Computed values

crystal, symmetry, system, theory, remark, result, experimental value
double perovskite Mn₂CrSbO₆, -, -, r2SCAN+U, -, largest atomic moment 4.21 μB; magnetisation 0.00 T; lead of parallel spins over the best other order -20 meV per magnetic atom, "ordered moment 4.8 μB (for Mn, 2 K, neutron powder diffraction)"
Cs₃Co₂F₉, C2/c, -, r2SCAN+U, -, calculated least direct gap 2.35 eV, -
La3SnSi, Cmmm, (311) surface, DFT-r2SCAN, -, surface energy 0.88 J/m², -
GePN₃, P2₁, -, DFT-r2SCAN, -, bulk modulus 121 GPa, -
Cu₃TaTe₂Se₂, Cmm2, -, r2SCAN+rVV10, -, volume 23.9 Å³ per atom, -
MnCoP₂, Pmc2₁, -, DFT-r2SCAN, -, volume 11.7 Å³ per atom, -
α-ZnP2, P43212, -, AMSET (on r2SCAN's bands), -, mobility of electrons in the cell 157.8 cm²/(V s); mobility of holes in the cell 198.3 cm²/(V s), -
Gd2Ti2O7, Fd-3m, -, DFT-r2SCAN, -, largest altermagnetic splitting 0.18 eV; mean altermagnetic splitting 0.029 eV; lead of the best altermagnetic order over the best other -0.1 meV per magnetic atom, -
chalcopyrite ZnSiAs₂, -, -, AFQMC on cohesion (with the RPA's size correction), -, cohesive energy by AFQMC 3.27 eV per atom; share of the cohesive energy that comes from correlation 51 %, -
Fe₇Al₁₂, P-1, -, "r2SCAN+DMFT at 600 K with a fixed double counting, paramagnetic", -, paramagnet's gap by DMFT 0.0 eV; largest instantaneous local moment along one axis by DMFT 1.92 μB; lasting local moment by DMFT 0.99 μB, -
NaAu4F5, I4/m, (121) surface, r2SCAN+rVV10, perhaps lowered by a distortion, surface energy 0.36 J/m², -
rock-salt CaO, Fm-3m, -, r2SCAN+rVV10, -, density 3.41 g/cm³; energy above competing phases -976 meV/atom; cohesive energy 5.81 eV/atom, "density 3.32 g/cm³ (theoretical density), cohesive energy 5.5045 eV per atom (cubic, 0 K)"